DFT results

[WC] zinc-blende GaN (space group F-43m), +0.75% uniaxial strain along [111]: volume = 11 Å^3/atom; vs measured: unstrained GaN (P63mc): volume = 11.52 Å³/atom (diffraction)
[AM05] Mg2LaBiO6 (space group R-3): volume = 14 Å^3/atom
[rSCAN] CrCo3 (space group Pm-3m): volume = 10 Å^3/atom
[DFT (r2SCAN)] ordered Cu₂Si₀.₅Ge₀.₅S₃ (space group No. 8): volume = 18 Å^3/atom
[DFT (r2SCAN)] Al₃Cd₃O₂SSb₃ (space group No. 8): volume = 24 Å^3/atom
[PET-MAD-S 1.6 (machine-learned potential)] V4PdSi5 (space group P4/mmm): volume = 13 Å^3/atom
[DFT-PBEsol] ordered BaS₀.₅Te₀.₅ (space group No. 123): volume = 37 Å^3/atom
[HISS] GeIn₂Te (space group No. 122), (001)-plane biaxial strain: +1.6%: volume = 33 Å^3/atom
[DFT (r2SCAN)] Ag₄EuMg₂Sr₅ (space group No. 139): volume = 31 Å^3/atom
[DFT-PBEsol] GeO₆TiZn₂ (space group No. 146): volume = 10 Å^3/atom
[DFT-PBEsol] C₅Mo₂Si₂Ti (space group No. 160), (0001)-plane biaxial strain: +1%: volume = 12 Å^3/atom
[r2SCAN+rVV10] MnP (space group No. 63): volume = 11 Å^3/atom; vs measured: MnP (Pnma): volume = 12.34 Å³/atom (diffraction)